According to HSE12, Ba₄SbBr₅ in C2/m, No. 12 has a computed lowest direct band-gap energy E_dir of 2.577 eV.

According to LDA, Rb₂NiS₂ in Immm, No. 71 has a computed lowest direct band-gap energy E_dir of 0.805 eV.

Experiment gives bulk RhTeCl (C2/m) a band gap of 0.7 eV (295 K, transmission EELS excitation onset). According to HSEsol, a 2D form of RhTeCl in C2/m, No. 12 (number of layers: 3) has a computed lowest direct band-gap energy E_dir of 1.786 eV and a direction-averaged hole mass mh (harmonic mean) of 1.977 m₀.

According to GW (G0W0@r2SCAN), the (100) surface of K2MgSnTe4 in I-42m (4.3 Å film) has a computed lowest direct band-gap energy E_dir of 4.309 eV.

As measured, bulk AgAlSe2 (I-42d) has a band gap of 2.55 eV. At the HSE06 level, the (101) surface of AgAlSe2 in P42/m (8.6 Å film) shows a computed lowest direct band-gap energy E_dir of 3.534 eV.

At the r2SCAN level, the (001) face of SrMoO₄ in P2₁/c, No. 14 (3.5-Å-thick slab) shows a computed lowest direct band-gap energy E_dir of 4.872 eV.

According to HSE06, the (110) face of RbPS₃ in Immm, No. 71 (5.4-Å-thick slab) has a computed lowest direct band-gap energy E_dir of 3.232 eV.

At the HSE06 level, K₅H₄F in Immm, No. 71 shows a computed lowest direct band-gap energy E_dir of 4.816 eV.